Calculated properties

GW (G0W0@PBE) run on antifluorite Na2Se, +3% strain applied along the [001] axis finished: theoretical smallest direct gap = 3.552 eV
DFT (PBEsol) run on half-Heusler CoSbTi, (001) in-plane biaxial strain of +2.4% finished: lowest optical phonon at the zone centre (negative if imaginary) = 213.4 cm⁻¹, mean lattice thermal conductivity at 300 K = 19.51 W/(m K), lattice thermal conductivity across the c axis at 300 K = 18.57 W/(m K), lattice thermal conductivity along the c axis at 300 K = 21.40 W/(m K), mean lattice thermal conductivity at 300 K with a single isotope of each element = 20.03 W/(m K) [experiment: unstrained CoSbTi (F-43m): thermal conductivity 12 W/(m K) (300 K), thermal conductivity 19 W/(m K) (polycrystal, 295 K)]
PW91 run on tetragonal CaSi2 finished: density of states within about 0.2 eV of the Fermi level = 0.262 states/eV per atom
DFT (PBEsol) run on beta-Sn (No. 141), (001) in-plane biaxial strain of +1.5% finished: resistivity at 300 K = 10.3 μΩ cm [experiment: unstrained Sn (body-centered tetragonal, I41/amd): resistivity 11 μΩ cm (293 K)]
DFT (r2SCAN) run on cubic V (No. 229), (001) in-plane biaxial strain of +0.5% finished: density of states within about 0.2 eV of the Fermi level = 1.671 states/eV per atom, mean Fermi velocity = 4.116 10⁵ m/s, Drude plasma energy (mean over directions) = 8.155 eV, Drude plasma energy (in the basal plane) = 8.127 eV, Drude plasma energy (along c) = 8.210 eV, resistivity times mean free path, ρλ (mean over directions) = 3.560 10⁻¹⁶ Ω m² [experiment: unstrained V (Im-3m): plasma energy 5.16 eV (Drude fit by eye to infrared optical constants), plasma energy 4.92 eV (from infrared Drude fit, optical)]
DFT (PBE) run on W7Ta (Pm-3) finished: volume = 16.7 Å³/atom
PET-OMAD-S (machine-learned potential) run on K3Na5S4 (P-43m) (remark: doubtful: the cell and its end members may not have kept one structure) finished: energy of mixing from Na2S and K2S in the Fm-3m structure = 46.18 meV/atom
DFT (PBEsol) run on CaZnC2O6 (R-3) finished: bulk modulus = 103 GPa
PET-MAD-S 1.6 (machine-learned potential) run on D022 Al3V (No. 139), at 12 GPa finished: volume = 13.3 Å³/atom
PET-OMat-S+D3(BJ) (machine-learned potential) run on CuAu-type GaInP2, (001) in-plane biaxial strain of +1.5% finished: energy relative to the unstrained cell = 3.132 meV/atom, mean in-plane stress, positive in tension = 1.460 GPa
WC run on cubic PtRu2W (No. 225) (remark: doubtful: it includes the strain energy of another functional's geometry) finished: formation energy = 0.20 eV/atom
DFT-LDA run on trigonal MgTe2Zn (No. 156) finished: theoretical band gap = 1.30 eV
DFT (PBEsol) run on tetragonal Al2BGaN4 (No. 121), (100) in-plane biaxial strain of -0.8% finished: Poisson's ratio (Hill average) = 0.244, longitudinal speed of sound in a polycrystal = 10.10 km/s, transverse speed of sound in a polycrystal = 5.878 km/s, elastic Debye temperature = 923.8 K
DFT (PBEsol) run on tetragonal InN3ScY (No. 107) finished: lattice constant a = 3.308 Å, lattice constant c = 14.01 Å, density = 6.296 g/cm³, mean distance to the nearest neighbour = 2.257 Å
DFT (PBEsol) run on trigonal CaMg2Sb2 (No. 164) finished: volume = 27.9 Å³/atom [experiment: volume 28.51 Å³/atom (diffraction)]
PBEsol+SOC run on hcp Cd (P63/mmc), +4.5% shear strain between [0001] and [11-20] finished: density of states within about 0.2 eV of the Fermi level = 0.241 states/eV per atom, mean Fermi velocity = 12.82 10⁵ m/s
GFN1-xTB (tight binding) run on w-BN (No. 186), +1.6% (11-20) biaxial strain, out-of-plane dimension fixed finished: hole mass (harmonic mean over directions) = 0.987 m_e, energy relative to the unstrained cell = 9.526 meV/atom, mean in-plane stress, positive in tension = 15.63 GPa
LAK run on orthorhombic Li2O2Pd (No. 71), -2.25% strain applied along the [010] axis finished: volume = 10.5 Å³/atom [experiment: unstrained Li2O2Pd (Immm): volume 10.41 Å³/atom (diffraction)]
PET-OMat-S (machine-learned potential) run on orthorhombic Al3N2P (No. 36) finished: longitudinal speed of sound in a polycrystal = 9.517 km/s, transverse speed of sound in a polycrystal = 5.624 km/s, elastic Debye temperature = 784.3 K
DFT (r2SCAN) run on Mg3Sb2 (P-3m1), +1.5% biaxial strain in the (0001) plane finished: energy relative to the unstrained cell = 3.896 meV/atom, mean in-plane stress, positive in tension = 1.560 GPa
DFT (r2SCAN) run on L12 Al3Zr (No. 221) finished: theoretical band gap = 0.00 eV [experiment: Al3Zr (tetragonal, I4/mmm): band gap 0 eV (a metal, no gap)]
DFT (r2SCAN) run on rhombohedral C2MoSi (No. 160) finished: density of states within about 0.2 eV of the Fermi level = 0.352 states/eV per atom, mean Fermi velocity = 3.154 10⁵ m/s, Drude plasma energy (mean over directions) = 2.990 eV, Drude plasma energy (in the basal plane) = 3.377 eV, Drude plasma energy (along c) = 2.001 eV, resistivity times mean free path, ρλ (mean over directions) = 20.35 10⁻¹⁶ Ω m²
PBE0@PBE run on cubic BrK (No. 225), fixed KCl cell finished: theoretical smallest direct gap = 6.884 eV [experiment: unstrained BrK (rock salt, Fm-3m): band gap 7.4 eV (mostly low-temperature values)]
DFT (PBEsol) run on AlB2-type B2Lu finished: density = 9.971 g/cm³, mean distance to the nearest neighbour = 2.106 Å, lattice constant a = 3.216 Å, lattice constant c = 3.655 Å, mean distance from the Lu site to its 12 nearest neighbours = 2.605 Å [experiment: density 9.656 g/cm³ (X-ray density), a = 3.246, c = 3.704 Å (hexagonal)]
PET-OMat-S+D3(BJ) (machine-learned potential) run on tetragonal LaPS4 (No. 82) finished: lowest optical phonon at the zone centre (negative if imaginary) = 49.32 cm⁻¹
DFT (PBEsol) run on trigonal GaN3ScY (No. 156) finished: elastic constant C13 = 100.6 GPa, elastic constant C33 = 378.6 GPa, elastic constant C44 = 79.79 GPa, Poisson's ratio (Hill average) = 0.318, longitudinal speed of sound in a polycrystal = 7.192 km/s, transverse speed of sound in a polycrystal = 3.717 km/s
DFT-LDA run on alpha-CsF2H finished: electron effective mass = 0.48 m_e
DFT (PBEsol) run on GaN, -1% strain applied along the [0001] axis (remark: without LO-TO splitting) finished: highest zone-center phonon = 686 cm-1 [experiment: unstrained GaN (P63mc): highest zone-centre phonon 692 cm⁻¹ (300 K, inelastic x-ray scattering)]
GW (G0W0@PBE) run on rock-salt MgS (Fm-3m) finished: theoretical band gap = 4.24 eV
DFT (PBEsol) run on AlB2-type NbB2 (P6/mmm), +1% uniaxial strain along [0001], other dimensions held finished: resistivity times mean free path, ρλ (in the basal plane) = 5.997 10⁻¹⁶ Ω m², resistivity times mean free path, ρλ (along c) = 6.047 10⁻¹⁶ Ω m², energy relative to the unstrained cell = 1.306 meV/atom, uniaxial stress, positive in tension = 4.650 GPa
DFT (r2SCAN) run on hexagonal Cd2SSe (No. 187) finished: density = 6.340 g/cm³, mean distance to the nearest neighbour = 2.788 Å, lattice constant a = 3.933 Å, lattice constant c = 6.567 Å, mean distance from the Cd site to its 6 nearest neighbours = 2.802 Å
revPBE run on NbSiC2 (P-4m2) finished: density of states within about 0.2 eV of the Fermi level = 0.668 states/eV per atom, mean Fermi velocity = 3.327 10⁵ m/s